Simulation summary

Formula	Space group	experiment	Theory	Volume [Å³ per atom]
tetragonal CrB	-	CrB (Cmcm): volume 8.55 Å³/atom (diffraction)	DFT-r2SCAN	8
Cl5 Cs1 Tl4	No. 123	-	r²SCAN+rVV10	29
RbBr5	P4/nbm	-	DFT-r2SCAN	34
Mn1 Ni1 Te2	No. 164	-	DFT-r2SCAN	22
Be1 O4 S1	No. 220	Be1 O4 S1 (I-4): volume 11.59 Å³/atom (diffraction)	DFT-r2SCAN	12
GdLuO3	R-3	-	DFT-r2SCAN	14
elpasolite Cs2NaScBr6	Fm-3m	-	r²SCAN+rVV10	33
Ag4 K2 Se3	No. 12	volume 24.69 Å³/atom (diffraction)	DFT-PBE	26
Mg1 Po1 Si1 Te4	No. 82	-	r²SCAN+rVV10	33
B13C2	R-3m	-	DFT-r2SCAN	7
Cl1 I2 O3 S1	No. 2	-	HSE06+D3	23
CeNp3O8	Cmmm	-	DFT-r2SCAN	13
Co2 O8 Pt3	No. 166	-	r²SCAN+U	12
Co1 Fe1 Sb1 Ti1	No. 216	-	DFT-r2SCAN	14
Ca1 Ge2 Pt2	No. 139	-	DFT-r2SCAN	19
Br1 Lu1 O1	No. 129	volume 19.73 Å³/atom (293 K, diffraction)	r²SCAN+D4	20
LiTlCl2	Cmcm	-	DFT-r2SCAN	26
Ba1 Ga1 Ge1 H1	No. 156	-	DFT-r2SCAN	21
As2 Mn3 Na4 Se2	No. 35	-	DFT-r2SCAN	22
Cs2HgMnCl6	P4/mmm	-	DFT-r2SCAN	28
Ge2 Ru1 Tb2	No. 12	volume 20.61 Å³/atom (diffraction)	DFT-PBE	21
Cs1 F7 Fe2	No. 26	-	r²SCAN+U	16
CoMnMoO6	P42nm	-	r²SCAN+rVV10	10
Co5 Hf1	No. 216	-	DFT-r2SCAN	12
Ba3Cu2S2F4	Cmmm	-	DFT-r2SCAN	22
K1 S2 Sb1	No. 43	-	HSE06+D3	26
La3Pt2Sn3	P-62m	-	DFT-r2SCAN	27
Cs2Cd3Te4	Ibam	volume 37.08 Å³/atom (diffraction)	r²SCAN+rVV10	38
Cr1 F5 Sc1	No. 11	-	r²SCAN+U+rVV10	15
Mg2SiO4	Fddd	Mg2SiO4 (Pnma): volume 10.37 Å³/atom (295 K, diffraction)	r²SCAN+U	10
Cu4 Pd2 Sn1	No. 129	-	DFT-r2SCAN	14
LiAlS2	I-42d	-	DFT-r2SCAN	20